First-principles data

VCoSi (Pnma), biaxial ε∥ = -1%, (100) plane by DFT-PBE → average volume per atom 12.0 A^3/atom; vs lab value: unstrained VCoSi (Pnma): volume = 12.23 Å³/atom (293 K, diffraction)
Cu₃AuBr₄ (I4/mmm) by DFT-PBE → average volume per atom 21.4 A^3/atom
Cd4SiS6 (Cc) by DFT-PBEsol → average volume per atom 22.6 A^3/atom; vs lab value: volume = 22.78 Å³/atom (diffraction)
CdBe₃Te₄ (P-43m) by SevenNet-l3i5 (machine-learned potential) → average volume per atom 26.2 A^3/atom
PdAu (R-3m), biaxial ε∥ = +2.25%, (0001) plane by BLYP → average volume per atom 18.1 A^3/atom
ScBi2FeO6 (R3), +2.4% uniaxial strain along [0001] by DFT-PBEsol → average volume per atom 13.1 A^3/atom
NbZrTa₂Si₈ (Amm2) by MACE-MPA-0 (machine-learned potential) → average volume per atom 15.2 A^3/atom
TiMo (Pm-3m) by DFT-PBE → average volume per atom 15.8 A^3/atom
Ta4NbC5 (R-3m), -1% uniaxial strain along [0001] by AM05 → average volume per atom 10.9 A^3/atom
GaAlO₃ (Cm), biaxial ε∥ = +2%, (100) plane by PET-OMat-S (machine-learned potential) → average volume per atom 10.5 A^3/atom
In2Ga6Se5S3 (P3m1) by PBE+D3(BJ) → average volume per atom 24.6 A^3/atom
WTiRu₂O₈ (P2/m) by PET-MAD-S 1.6 (machine-learned potential) → average volume per atom 10.7 A^3/atom
Sr2TiZrO6 (P4/mmm), at 6 GPa by PET-OMAD-S (machine-learned potential) → average volume per atom 12.5 A^3/atom
Al₂PAs (R3m) by DFT-PBEsol → average volume per atom 21.7 A^3/atom
WPF (P-6m2) by PBE+D3(BJ) → average volume per atom 14.7 A^3/atom
NaMnAs (P4/nmm), -1.2% biaxial strain in the (110) plane by DFT-PBEsol → average volume per atom 18.7 A^3/atom; vs lab value: unstrained NaMnAs (P4/nmm): volume = 20.87 Å³/atom (diffraction)
rock-salt TaC (Fm-3m) by DFT-PBEsol → average volume per atom 10.9 A^3/atom; vs lab value: volume = 11.04 Å³/atom (diffraction)
SnGeO₄ (C2/m) by SevenNet-0 (machine-learned potential) → average volume per atom 21.1 A^3/atom
YCu₄Al₈ (I4/mmm), biaxial ε∥ = +3%, (001) plane by DFT-PBEsol → average volume per atom 15.6 A^3/atom
orthorhombic PtSi (Pnma) by PET-OMat-S (machine-learned potential) → average volume per atom 15.3 A^3/atom; vs lab value: volume = 14.95 Å³/atom (diffraction)
Na₂ClI (R-3m) by DFT (LDA) → average volume per atom 25.4 A^3/atom
orthorhombic BaI2 (Pnma) by DFT-PBEsol → average volume per atom 40.5 A^3/atom; vs lab value: volume = 42.18 Å³/atom (diffraction)
SnSi₃CGe₃ (Cm) by GFN1-xTB (tight binding) → average volume per atom 20.5 A^3/atom
RhIr3O8 (Cmmm), -1% biaxial strain in the (001) plane by MACE-MPA-0 (machine-learned potential) → average volume per atom 10.9 A^3/atom
Pb₃TiZr₂O₉ (Cmmm) by DFT (LDA) → average volume per atom 13.2 A^3/atom
ZnCd2WN4 (Pc) by DFT-PBEsol → average volume per atom 14.1 A^3/atom
ZrGe₃O₈ (C2/m), external pressure of 6 GPa by rigid-ion Morse (force field) → average volume per atom 10.0 A^3/atom
MnCoAlSi (F-43m), +0.75% uniaxial strain along [111] by vdW-DF-C09 → average volume per atom 11.1 A^3/atom
Li₂InSn (Fm-3m), external pressure of 4 GPa by PET-OMAD-S (machine-learned potential) → average volume per atom 17.4 A^3/atom
ZrSnO₄ (P-4m2) by SevenNet-l3i5 (machine-learned potential) → average volume per atom 11.9 A^3/atom
cubic ZrO2 (Fm-3m), at 12 GPa by DFT (r2SCAN) → average volume per atom 10.5 A^3/atom; vs lab value: ZrO2 (Fm-3m) at ambient pressure: volume = 11.34 Å³/atom (diffraction)
BaYAs (I4/mmm), biaxial ε∥ = +1%, (110) plane by AM05 → average volume per atom 27.9 A^3/atom